Calculated properties

In the lab, LaBS3 (Pna21) shows a band gap of 2.9 eV (powder, diffuse reflectance). HSE06 gives orthorhombic LaBS$_{3}$ (Pna2$_{1}$) a calculated bandgap of 3.48 eV.

r2SCAN, from the optical spectrum gives orthorhombic U$_{2}$Ni$_{3}$Si$_{6}$ (uranium nickel silicide) (Cmmm) a plasma frequency of the Drude term of 1.75 eV.

r²SCAN predicts that monoclinic Sr$_{4}$Zn$_{3}$Ge (strontium zinc germanide) (C2/m) has a magnetic moment per atom of 0.00 μB per atom.

r2SCAN+U gives orthorhombic NaSrVF$_{6}$ (sodium strontium vanadium fluoride) (P2$_{1}$2$_{1}$2$_{1}$) (remark: the magnetic order is undecided) a magnetic moment per atom of 0.22 μB per atom.

In the lab, GaP (F-43m) shows a surface energy of 2 J/m² (single crystal, (111) face, indentation bend fracture). r2SCAN+rVV10 predicts that the (10-10) surface of wurtzite GaP (P63mc) has an E$_{surf}$ of 0.92 J m-2.

r²SCAN predicts that orthorhombic Sc$_{7}$Ru$_{2}$Te$_{2}$ (scandium ruthenium telluride) (Imm2) has a Λ$_{50}$ at room temperature (phonon BTE, r2SCAN) of 27.8 nm and a Γ$_{4ph}$/Γ$_{total}$ of heat-carrying phonons at room temperature (r2SCAN, BTE) of 5.7 %.

As measured, ZnTe (F-43m) has a formation enthalpy of -119.3 kJ/mol (298 K). r²SCAN gives zinc-blende ZnTe a formation energy from the elements of -0.57 eV atom⁻¹.

HSE06 gives tetragonal zinc thiogallate (P-42m) a calculated minimum direct energy gap of 3.18 eV and a calculated fundamental gap including spin–orbit effects of 3.15 eV.

r2SCAN+U predicts that triclinic MnIn$_{2}$F$_{6}$ (manganese indium fluoride) (P-1) has a r2SCAN+U BTE phonon MFP at 50% thermal conductivity accumulation at room temperature of 7.6 nm and a relative weight of four-phonon processes in the scattering of heat-conducting phonons at room temperature (r2SCAN+U Boltzmann transport) of 12.0 %.

r²SCAN predicts that the (40-1) facet of monoclinic Ti$_{5}$Os intermetallic (C2/m) has an E$_{surf}$ of 2.27 J m-2.

HSE06, with r2SCAN's spin-orbit correction predicts that TlGaTe2 (I4/mcm) has a calculated band gap energy E$_{g}$ of the photodiode material of 0.71 eV.

r²SCAN predicts that L10 iron palladium (P4/mmm) has a G of 72 GPa and an elastic modulus of 192 GPa.